GGA-PBE run on Ga3Al2Sb5 (gallium aluminum antimonide) in I-4m2, (100) slab, thickness t = 8.8 Å finished: theoretical band gap = 0.6 eV; vs lab value: Al0.4Ga0.6Sb (alloy, F-43m): band gap = 1.16 eV (300 K, cast ingot, p-type 8.6e17 to 2.8e18 cm-3, optical)
GGA-PBE run on CsMoFeP2 (cesium molybdenum iron phosphide) in I-4m2 finished: density of states within about 0.2 eV of the Fermi level = 0.894 states/eV per atom, spin polarisation near the Fermi level = -43.90 %, largest spin moment on one atom = 2.197 μB
PBE+D3 run on GaS in R-3m, sheet, 2 layers finished: ionization energy = 5.7 eV; vs lab value: GaS (P63/mmc): ionisation energy = 6.5 eV
PET-OMAD-S (machine-learned potential) run on Ti2Pd3Si2 (titanium palladium silicide) in R3m, Hf(Ti) defect (11-fold site), 1-in-8 replacement finished: substitution energy = -0.2 eV
PET-MAD-S 1.6+D3(BJ) (machine-learned potential) run on alpha-elemental boron in R-3m, neutral V(B) defect (7-fold site), relative to the pure elements, supercell of 48 atoms finished: defect formation energy = 3.0 eV
MACE-MPA-0 (machine-learned potential) run on VCoCu in I4mm, (100) surface, 6.0 Å film finished: surface energy = 2.2 J/m2
BLYP run on lutetium monosulfide in P63/mmc, (10-10) slab, thickness t = 9.4 Å finished: density of states at the Fermi level = 0.640 states/eV per atom
r²SCAN run on calcium dibromide, neutral V(Br) defect in a sheet, 36-atom supercell finished: height between the outermost atoms = 3.217 Å, mean outward shift of the defect site's first shell of neighbours = -0.024 Å, largest shift of a host atom = 0.109 Å
DFT-LDA run on Zn6SSe5 in P1, neutral Zn vacancy (site 4 of 6), 24-atom cell (remark: doubtful) finished: net spin moment of the cell = 0.365 μB, largest spin moment on one atom = 0.049 μB
GGA-PBE run on NiAg in P-6m2 finished: lattice constant a = 2.733 Å, lattice constant c = 4.450 Å, density = 9.611 g/cm³, mean distance to the nearest neighbour = 2.728 Å, shortest distance between two atoms = 2.728 Å
r²SCAN run on GeSiO4 in P-421m, (100) slab, thickness t = 8.7 Å finished: electron affinity = 5.4 eV
GGA-PBEsol run on HfSnS4 (hafnium tin sulfide) in C2/m, two-dimensional structure, 2-layer finished: ionization energy = 6.5 eV
GGA-PBE run on A-lanthanum(III) oxide, (11-20) slab, thickness t = 7.8 Å (remark: doubtful: it includes the strain energy of another functional's geometry) finished: surface energy = 0.9 J/m2
GGA-PBEsol run on marcasite-type osmium diphosphide finished: volume = 15 Å³/atom; vs lab value: volume = 14.45 Å³/atom (120 K, diffraction)
PBE+D3 run on Zn2SSe in P3m1, (11-20) surface, 7.8 Å film finished: electron affinity = 3.5 eV
PBE+D3(BJ) run on Hf3SSe5 in P3m1, neutral Se(S) defect, relative to the pure elements, supercell of 36 atoms finished: defect formation energy = 0.6 eV